First-principles data

mackinawite (FeS) (P4/nmm) by r²SCAN -> average volume per atom 20 Å3/atom [measured: volume 17.03 Å³/atom (298 K, diffraction)]